Computed values

NbSiP (#129), +4.5% shear deformation between [001] and [110] | HSE06 | density of states within about 0.2 eV of the Fermi level: 0.147 states/eV per atom | energy relative to the unstrained cell: 5.073 meV/atom | shear stress: 3.217 GPa
SnTe (#62), -3% (100) biaxial strain | LDA | density of states within about 0.2 eV of the Fermi level: 0.090 states/eV per atom | energy relative to the unstrained cell: 17.73 meV/atom | mean in-plane stress, positive in tension: -3.237 GPa
Mg$_{2}$LaAs$_{2}$ (#164) | PBEsol | density of states within about 0.2 eV of the Fermi level: 0.375 states/eV per atom | shear modulus (Hill average): 38.86 GPa | Young's modulus (Hill average): 97.54 GPa | elastic constant C11: 112.3 GPa | elastic constant C12: 42.40 GPa | elastic constant C13: 45.42 GPa
MnCu4In (F-43m), +3% uniaxial strain along [110] | PBEsol+SOC | density of states within about 0.2 eV of the Fermi level: 0.344 states/eV per atom | largest spin moment on one atom: 3.861 μB | largest orbital moment on one atom, in size: 0.009 μB; vs observed: unstrained MnCu4In (P63mc): ordered moment 4.5 μB (for Mn, at 22 K, by neutron diffraction)
RhNaF₆ (R3̄, #148) | LDA | density of states within about 0.2 eV of the Fermi level: 0.676 states/eV per atom | spin polarisation near the Fermi level: -94.90 % | largest spin moment on one atom: 1.071 μB
RuPtO4 (Cmmm), +2.4% biaxial strain in the (001) plane, other dimensions held | AM05 | density of states within about 0.2 eV of the Fermi level: 0.682 states/eV per atom | energy relative to the unstrained cell: 18.38 meV/atom | mean in-plane stress, positive in tension: 11.53 GPa
Ga$_{4}$Bi$_{3}$As (#160) | r2SCAN+D3(BJ)-ATM | density of states within about 0.2 eV of the Fermi level: 0.076 states/eV per atom
Ti2Au (I4/mmm) | OFR2 | density of states within about 0.2 eV of the Fermi level: 0.462 states/eV per atom | mean Fermi velocity: 3.815 10⁵ m/s
Ta$_{2}$Hf$_{5}$ (#139) | r2SCAN+D3(BJ)-ATM | density of states within about 0.2 eV of the Fermi level: 1.357 states/eV per atom
YTi$_{2}$N$_{3}$ (#164), at the lattice parameters of YZr$_{2}$N$_{3}$ | WC | density of states within about 0.2 eV of the Fermi level: 0.414 states/eV per atom
white tin (Sn) | r2SCAN+rVV10 | density of states within about 0.2 eV of the Fermi level: 0.435 states/eV per atom | mean Fermi velocity: 13.39 10⁵ m/s | Drude plasma energy (mean over directions): 9.100 eV | Drude plasma energy (in the basal plane): 9.324 eV | Drude plasma energy (along c): 8.635 eV | resistivity times mean free path, ρλ (mean over directions): 8.725 10⁻¹⁶ Ω m²
full-Heusler MnCo$_{2}$Si, +1.5% (110) biaxial strain | SCAN | density of states within about 0.2 eV of the Fermi level: 0.290 states/eV per atom | mean Fermi velocity: 5.467 10⁵ m/s | spin polarisation near the Fermi level: 97.25 % | largest spin moment on one atom: 3.161 μB; vs observed: unstrained MnCo2Si (L21, Fm-3m): ordered moment 3.6 μB (for Mn)
PtPdIn (#12) | optPBE-vdW | density of states within about 0.2 eV of the Fermi level: 0.335 states/eV per atom
Mo$_{3}$Cr (#223) | r²SCAN | density of states within about 0.2 eV of the Fermi level: 0.568 states/eV per atom | shear modulus (Hill average): 109.0 GPa | Young's modulus (Hill average): 288.4 GPa | elastic constant C11: 531.6 GPa | elastic constant C12: 141.9 GPa | elastic constant C44: 72.33 GPa
Si$_{3}$C (#164), +3% axial strain along [11$\bar{2}$0] at fixed cross-section | HSE12s | density of states within about 0.2 eV of the Fermi level: 0.104 states/eV per atom | energy relative to the unstrained cell: 8.217 meV/atom | uniaxial stress, positive in tension: 6.071 GPa
Hf2AlSi2 (Immm) | HSE03 | density of states within about 0.2 eV of the Fermi level: 0.350 states/eV per atom | shear modulus (Hill average): 87.43 GPa | Young's modulus (Hill average): 218.5 GPa | Poisson's ratio (Hill average): 0.249 | longitudinal speed of sound in a polycrystal: 5.471 km/s | transverse speed of sound in a polycrystal: 3.161 km/s